{"compound": "silver tantalate", "space_group": "R-3c", "method": "SevenNet-l3i5 (machine-learned potential)", "volume [A^3/atom]": 12, "experimental value": "AgTaO3 (R3c): volume = 12.10 Å³/atom (diffraction)"}